DFT results

We ran r²SCAN on cubic ScMgIr2 (#225) and found that its ρ is 12.03 g/cc, its cohesive energy (E_coh) is 5.76 eV/atom and its total density of states (TDOS) at EF is 0.398 per eV per atom.
We ran DFT-LDA on hexagonal MoS2 (#194) and found that its average volume per atom is 17.0 Å³ per atom. In experiments on it, the volume is 17.73 Å³/atom (diffraction).
When orthorhombic RbOCN (#62) is calculated with r²SCAN, the ρ is 2.32 g/cc and the cohesive energy (E_coh) is 5.06 eV/atom.
When orthorhombic RbLuF4 (#63) is calculated with r²SCAN, the average volume per atom is 19.6 Å³ per atom.
When trigonal SrPaPd2P2 (#164) is calculated with r²SCAN (remark: the magnetic order is undecided), the maximum local moment m_max is 0.61 μB, the saturation magnetization is 0.00 T, the absolute value of the spin polarization at EF is 0.0 % and the magnetic energy difference ΔE = E_other − EFM (lowest-energy other order) is -3.7 meV per magnetic atom.
When LaNiPb (P-6m2) is calculated with r²SCAN, the average volume per atom is 24.6 Å³ per atom.
When orthorhombic NaAuTe (#62) is calculated with r²SCAN, the average volume per atom is 30.2 Å³ per atom. In the lab, NaAuTe (P63/mmc) shows a volume of 25.54 Å³/atom (diffraction).
We ran GGA-PBEsol on 1T-NiTe2 (#164) and found that its ρ(300 K) is 18.4 μΩ cm.
We ran GGA-PBEsol on dolomite-type BaTi(BO3)2 (#148) and found that its magnetic moment per atom is 0.00 μ_B/atom.
We ran HSE on elpasolite Cs2LiYBr6 and found that its calculated lowest direct bandgap is 5.28 eV. Experimentally, it has a band gap of 5.7 eV.
We ran r²SCAN on hexagonal LuMn3BeSi (#187) and found that its formation energy is -0.28 eV/atom.
We ran r²SCAN on orthorhombic Ba2PtRhN2 (#47) and found that its ρ(300 K) is 5.9 μΩ cm.
When orthorhombic NaAlSeS (#33) is calculated with r²SCAN, the high-frequency dielectric constant ε∞ (r2SCAN) is 4.04.
We ran r2SCAN+rVV10 on tetragonal Ag2PbZnS4 (#82) and found that its average volume per atom is 23.3 Å³ per atom.
We ran r²SCAN on Ba6WO6(O2)3 (R-3) and found that its average volume per atom is 18.1 Å³ per atom.
When tetragonal Na2SrSbH (#131) is calculated with r2SCAN+rVV10, the formation energy is -0.70 eV/atom.
When B2 ScAl (#221) is calculated with PBEsol with the coupling to phonons, the electronic heat capacity coefficient γel is 2.08 mJ/(mol K²).
We ran r2SCAN+rVV10 on tetragonal CsAuI2Br (#139) and found that its magnetic moment per atom is 0.00 μ_B/atom.
When Ba2SrBr6 (I4/mmm) is calculated with r2SCAN+rVV10, the formation energy is -2.48 eV/atom.
We ran r²SCAN on Ruddlesden–Popper Na2La2Ti3O10 and found that its average volume per atom is 12.4 Å³ per atom. In experiments on Na2La2Ti3O10 (I4/mmm), the volume is 12.36 Å³/atom (diffraction).
We ran r2SCAN+rVV10 on orthorhombic Ra2Ag2Pb (#71) and found that its average volume per atom is 33.2 Å³ per atom.
We ran r²SCAN on Tl4(OH)Cl3 (P1) and found that its average volume per atom is 27.4 Å³ per atom.
We ran r2SCAN+D4 on orthorhombic Zr(CN2)2 (#60) (remark: without LO-TO splitting) and found that its highest phonon wavenumber at q = 0 (without LO–TO splitting) is 2299 cm-1.
We ran phonons alone in PBEsol, at 300 K on LaPdSn (P-62m) and found that its electron λ_mfp(300 K) is 11.9 nm.